Calculated properties

| crystal | symmetry | theory | remark | result | measured |
|---|---|---|---|---|---|
| Fe2PdPt | P3m1 | EAM (force field) | - | lowest optical phonon at the zone centre (negative if imaginary) 64.70 cm⁻¹ | - |
| Pb2ZrSnO6 | P4mm | GGA-PBE | doubtful: it includes the strain energy of another functional's geometry | energy relative to the P4/mmm structure -28.55 meV/atom | - |
| C15 ZrV2 | Fd-3m | r²SCAN | - | density of states within about 0.2 eV of the Fermi level 2.105 states/eV per atom | - |
| NbSiC2 | P63mc | GGA-PBEsol | - | volume 12 Å³ per atom | - |
| PdGe (palladium monogermanide) | F-43m | SCAN | doubtful: it includes the strain energy of another functional's geometry | energy relative to the Pnma structure 459.6 meV/atom | - |
| HgTi3 | Pm-3m | SCAN | - | calculated band gap 0.0 eV | - |
| HfVP | Pnma | GGA-PBE | - | largest spin moment on one atom 0.000 μB | - |
| InS (indium(II) sulfide) | Pnnm | PBE0 | - | calculated band gap 2.9 eV | band gap = 1.9 eV (single crystal, 300 K, optical measurements) |